Ba6In2ON (space group Fm-3m) was studied in LDA, where its bulk modulus B0 equals 40 GPa.
Sc3GaN4 (space group Cmmm) (-1.5% biaxial strain in the (010) plane) was studied in r²SCAN, where its theoretical E_gap equals 0.89 eV.
monoclinic Cl4MoOTl (space group C2) (-1.5% biaxial strain in the (100) plane) was studied in rVV10, where its frequency of the lowest Γ-point optical mode (negative values denote imaginary frequencies) equals 36.47 1/cm.
Within r²SCAN, monoclinic GeHfO3 (space group P21/m) is found to have a theoretical density of 7.421 g cm⁻³, a mean nearest-neighbour distance of 2.060 Å, a lattice parameter a of 5.398 Å, a b of 3.320 Å, a c-axis lattice parameter of 7.801 Å and a ∠(a, c) of the conventional cell of 106.8 degrees.
monoclinic CoGa2Ru (space group C2/m) was studied in GGA-PBEsol (remark: doubtful: two programs disagree under PBEsol), where its density of states N(E) averaged over approximately EF ± 0.4 eV equals 0.705 states/eV per atom.
Within HSE, tetragonal Ga2HgSe4 (space group P-42m) is found to have a volume per atom of 26.3 Å3/atom.
Within GGA-PBEsol, InBAl3Sb5 (space group Imm2) is found to have a frequency of the lowest Γ-point optical mode (negative values denote imaginary frequencies) of 33.08 1/cm.
Within HSE, cubic BHf2Ru6 (space group Fm-3m) is found to have an E_form of -0.51 eV atom⁻¹.
Ti2SiC (space group P4/mmm) was studied in LDA, where its volume per atom equals 12.6 Å3/atom.
Cd2Mg3S3Se2 (space group R3m) was studied in MS0, where its effective mass of electrons equals 0.20 mₑ.
Within r²SCAN, cubic BaFeO3 is found to have a total magnetic moment per atom of 0.80 Bohr magnetons per atom. As measured, it has a saturation moment per atom of 0.7 μB (cubic perovskite, powder, in a saturating field, magnetisation).
tetragonal As2LuO8Sc (space group I-4m2) was studied in GGA-PBEsol, where its theoretical Eg (direct) equals 3.812 eV.
Within r²SCAN, tetragonal La4O4PbSn3 (space group I4mm) is found to have a theoretical E_gap of 0.00 eV.
rhombohedral CoCu3 (space group R-3m) was studied in PET-OMat-S (machine-learned potential), where its volume per atom equals 11.6 Å3/atom.
Within HSEsol, tetragonal Al4Ru5Ta (space group P4/mmm) is found to have a theoretical E_gap of 0.00 eV.
rhombohedral GdS2Tl (space group R-3m) was studied in B1WC, where its total magnetic moment per atom equals 1.75 Bohr magnetons per atom.